Li2TaNbO6 [R3, No. 146], 2/2 SL by SevenNet-0 (machine-learned potential) -> mean atomic volume 11 Å^3/atom
MoWSe2Te2 [P-6m2], 1 + 1 superlattice by PBE+D3(BJ) -> density 8.766 g cm⁻³, mean distance to the closest neighbouring atom 2.630 Å, unit cell dimension a 3.388 Å, cell length c 13.21 Å, mean nearest-neighbour (NN) distance of tungsten for a coordination number of 6 2.709 Å, mean nearest-neighbour (NN) distance of molybdenum for a coordination number of 6 2.552 Å
zirconium disulphide, free-standing 2D crystal by LDA (VWN) -> calculated bandgap energy 1.0 eV
NbWSe4 [P-6m2, No. 187] by PBE+D3(BJ) -> E_f -0.7 eV per atom
PtPdGe2 [Pmn21, No. 31] by SevenNet-l3i5 (machine-learned potential) -> E_f -0.5 eV per atom
Al2Ga2N2PAs [Pm, No. 6], 3/3 SL by PBEsol -> density 4.313 g cm⁻³, mean distance to the closest neighbouring atom 2.049 Å, unit cell dimension a 5.901 Å, b-axis lattice constant 10.51 Å, cell length c 6.097 Å, conventional unit-cell parameter β 90.02 °
TiPtSiGe [Pm, No. 6], 1/1 SL by PET-OMAD-S (machine-learned potential) -> mean atomic volume 16 Å^3/atom
dibismuth tritelluride, free-standing 2D crystal, 2L, θ = 0°, Te aligned over a deeper Te atom by rSCAN -> electron affinity 4.4 eV
CrPCl, free-standing 2D crystal by HSE06 -> highest spin moment of any atom 2.888 Bohr magnetons
BiInSeTe2, free-standing 2D crystal, bilayer, parallel stacking, Te over In by PBE+D3(BJ) -> unit cell dimension a 4.219 Å, mean distance to the closest neighbouring atom 2.959 Å, thickness between the outermost atoms 16.85 Å, centre-to-centre interlayer spacing 9.910 Å
Nb2TiVSi4 [Pmm2, No. 25] by PBEsol -> mean density of states in a window of roughly ±0.4 eV centred on EF 0.558 states/eV per atom
PdPtAu2 [P-6m2, No. 187], 1/1 SL by PBEsol -> elastic stiffness constant C33 297.4 GPa, elastic stiffness constant C44 30.09 GPa
WSSe, sheet, two layers, turned 180°, S over Se by PBE+D3(BJ) (remark: doubtful) -> VBM depth below vacuum 4.4 eV
K2TlInO2Se2 [Pmm2, No. 25], 2/2 SL by SevenNet-0 (machine-learned potential) -> mean atomic volume 28 Å^3/atom
tantalum dioxide fluoride [P4/mmm, No. 123] by SevenNet-l3i5 (machine-learned potential) -> mean atomic volume 16 Å^3/atom
tin ditelluride, free-standing 2D crystal, 2L, θ = 0°, Te aligned over a deeper Te atom by PBE+D3(BJ) -> binding energy per unit area between the two layers 0.492 J/m²
ThAg2 [P6/mmm, No. 191] by r2SCAN -> K0 90 GPa
Mg3In3Si2 [Pm] by PBE -> mean atomic volume 23 Å^3/atom
Y2MnNiCo2 [Pmma, No. 51], 1/1 SL by r2SCAN -> mean density of states in a window of roughly ±0.4 eV centred on EF 0.766 states/eV per atom, spin polarization near EF -45.66 %, highest spin moment of any atom 2.936 Bohr magnetons
CsSnIClBr [Pmmm, No. 47], 3/3 SL by r2SCAN (remark: doubtful: the k-mesh, or the interpolation on it, may be too coarse) -> mean atomic volume 41 Å^3/atom
cubic perovskite potassium metaniobate by LDA -> mean atomic volume 12 Å^3/atom; vs measured: KNbO3 (P4mm): volume 12.98 Å³/atom (diffraction)
InAlAsP [Pmm2, No. 25] by PBE -> electron band mass 0.11 m_e
anatase hafnium(IV) oxide [I41/amd, No. 141] by GW (G0W0 from PBE) -> calculated bandgap energy 6.3 eV; vs measured: HfO2 (P21/c): band gap 5.9 eV
Nb2CN [Pmm2, No. 25] by PBE -> mean density of states in a window of roughly ±0.4 eV centred on EF 0.526 states/eV per atom